Calculated properties

[PBE+U] Na3IrMn2O6 (C2/m, no. 12): lattice constant a = 5.499 Å, lattice constant b = 9.452 Å, lattice constant c = 5.677 Å, β of the conventional cell = 109.2 °
[GGA-PBEsol] InGaAlN3 (P3m1), -2.4% uniaxial strain along [0001]: lattice constant a = 3.277 Å, lattice constant c = 7.888 Å, density = 5.739 g/cm³, mean distance to the nearest neighbour = 1.934 Å, shortest distance from Ga to its first shell of neighbours = 1.932 Å, longest distance from Ga to its first shell of neighbours = 1.983 Å
[GGA-PBEsol] TiPdSi2 (Pmc2_1, no. 26), biaxial ε∥ = +0.5%, (100) plane: lattice constant a = 3.705 Å, lattice constant b = 4.790 Å, lattice constant c = 6.574 Å, density = 5.991 g/cm³, mean distance to the nearest neighbour = 2.450 Å, shortest distance from Pd to its first shell of neighbours = 2.441 Å
[GGA-PBE] SmNiGa (Pnma): lattice constant a = 7.021 Å, lattice constant b = 4.379 Å, lattice constant c = 7.332 Å
[LDA] sodium yttrium tetrafluoride (R-3m, no. 166): lattice constant a = 3.833 Å, lattice constant c = 18.22 Å, density = 4.038 g/cm³, mean distance to the nearest neighbour = 2.217 Å, shortest distance from F to its first shell of neighbours = 2.117 Å, longest distance from F to its first shell of neighbours = 2.718 Å [measured: NaYF4 (β, fluorite structure, Fm-3m): density 3.87 g/cm³ (298 K)]
[r²SCAN] TaWC2 (Pmm2, no. 25), biaxial ε∥ = -1%, (001) plane: lattice constant a = 2.828 Å, lattice constant b = 2.949 Å, lattice constant c = 5.195 Å, density = 14.90 g/cm³, mean distance to the nearest neighbour = 2.206 Å, shortest distance from C to its first shell of neighbours = 2.188 Å
[GGA-PBE] HfZr2NbO8 (Pmm2, no. 25), uniaxially strained by +0.8% along [001]: lattice constant a = 3.598 Å, lattice constant b = 3.598 Å, lattice constant c = 10.52 Å, density = 7.094 g/cm³, mean distance to the nearest neighbour = 2.062 Å, shortest distance from Hf to its first shell of neighbours = 2.063 Å
[LDA] ordered Zn0.5Hg0.5Se (P-4m2, no. 115): lattice constant a = 4.099 Å, lattice constant c = 5.892 Å, density = 7.112 g/cm³, mean distance to the nearest neighbour = 2.480 Å
[GGA-PBEsol] TiCrC2 (R-3m, no. 166), biaxial ε∥ = -1.6%, (0001) plane: lattice constant a = 2.883 Å, lattice constant c = 14.57 Å, density = 5.883 g/cm³, mean distance to the nearest neighbour = 2.042 Å, shortest distance from Ti to its first shell of neighbours = 2.099 Å, longest distance from Ti to its first shell of neighbours = 2.099 Å
[GGA-PBEsol] In2BiBr (Imm2), +0.75% biaxial strain in the (001) plane: lattice constant a = 4.060 Å, lattice constant b = 4.510 Å, lattice constant c = 13.24 Å, density = 7.102 g/cm³, mean distance to the nearest neighbour = 2.954 Å, shortest distance from Br to its first shell of neighbours = 3.034 Å
[GGA-PBEsol] C1b MnPtSb: lattice constant a = 6.141 Å, density = 10.66 g/cm³, mean distance to the nearest neighbour = 2.659 Å [measured: a = 6.21 Å (diffraction), density 10.38 g/cm³ (C1b, slowly cooled from 850 C, ordered)]
[r²SCAN] rock-salt lithium chloride (Fm-3m, no. 225): lattice constant a = 5.091 Å, density = 2.134 g/cm³, mean distance to the nearest neighbour = 2.546 Å, shortest distance from Li to its first shell of neighbours = 2.546 Å, longest distance from Li to its first shell of neighbours = 2.546 Å [measured: a = 5.132 Å (rock salt, X-ray diffraction), density 2.07 g/cm³ (theoretical density)]
[PBE+U] Tl2NiAlF7 (Imma, no. 74): lattice constant a = 7.672 Å, lattice constant b = 10.51 Å, lattice constant c = 8.214 Å
[GGA-PBEsol] K2CoTiO4 (Pmm2, no. 25): lattice constant a = 2.948 Å, lattice constant b = 4.543 Å, lattice constant c = 7.086 Å, density = 4.356 g/cm³, mean distance to the nearest neighbour = 2.066 Å, shortest distance from K to its first shell of neighbours = 2.427 Å
[GGA-PBE] Zn2GeSiN4 (Pc, no. 7), biaxial ε∥ = +0.5%, (100) plane: lattice constant a = 5.147 Å, lattice constant b = 6.436 Å, lattice constant c = 5.414 Å, density = 5.324 g/cm³, mean distance to the nearest neighbour = 1.863 Å, shortest distance from Zn to its first shell of neighbours = 2.040 Å
[GGA-PBE] ordered CuTe0.5Se0.5 (P-6m2, no. 187), biaxial ε∥ = -2%, (0001) plane: lattice constant a = 3.971 Å, lattice constant c = 5.523 Å, density = 7.345 g/cm³, mean distance to the nearest neighbour = 2.644 Å, shortest distance from Te to its first shell of neighbours = 2.716 Å, longest distance from Te to its first shell of neighbours = 2.716 Å
[GGA-PBEsol] grattarolaite (Fe3PO7) (remark: not the ground state): lattice constant a = 8.044 Å, lattice constant c = 6.919 Å, density = 3.989 g/cm³, mean distance to the nearest neighbour = 1.740 Å [measured: a = 7.999, c = 6.852 Å (rhombohedral, hexagonal setting, 100 K, synchrotron X-ray powder diffraction), density 4.06 g/cm³ (single crystal, 298 K, X-ray diffraction)]
[GGA-PBE] Lu2MnIn8 (P4/mmm): lattice constant a = 4.660 Å, lattice constant c = 12.12 Å
[GGA-PBE] ordered Hf0.5Zr0.5Si (Pmc2_1, no. 26), biaxial ε∥ = -0.8%, (010) plane: lattice constant a = 3.767 Å, lattice constant b = 5.308 Å, lattice constant c = 6.906 Å, density = 7.838 g/cm³, mean distance to the nearest neighbour = 2.586 Å, shortest distance from Hf to its first shell of neighbours = 2.711 Å
[GGA-PBEsol] B1 yttrium(III) nitride: lattice constant a = 4.848 Å, density = 5.998 g/cm³, mean distance to the nearest neighbour = 2.424 Å [measured: a = 4.877 Å (NaCl type, 296 K), density 5.9 g/cm³ (cubic, theoretical density)]
[rev-vdW-DF2] InI3 (P21/c): lattice constant a = 9.878 Å, lattice constant b = 6.060 Å, lattice constant c = 12.19 Å, density = 4.731 g/cm³, mean distance to the nearest neighbour = 2.743 Å, β of the conventional cell = 107.5 ° [measured: density 4.69 g/cm³ (monoclinic, 298 K)]
[GGA-PBEsol] SnSi5C6 (P3m1, no. 156), uniaxially strained by -3% along [0001]: lattice constant a = 3.171 Å, lattice constant c = 15.11 Å, density = 4.181 g/cm³, mean distance to the nearest neighbour = 1.867 Å, shortest distance from Si to its first shell of neighbours = 1.811 Å, longest distance from Si to its first shell of neighbours = 1.921 Å
[r²SCAN] LaLuAl2O6 (P4/mmm, no. 123): lattice constant a = 3.722 Å, lattice constant c = 7.441 Å, density = 7.470 g/cm³, mean distance to the nearest neighbour = 2.001 Å, shortest distance from Lu to its first shell of neighbours = 2.584 Å, longest distance from Lu to its first shell of neighbours = 2.632 Å
[PBE+U] BaSb2Cr2O8 (R-3): lattice constant a = 5.348 Å, lattice constant c = 23.20 Å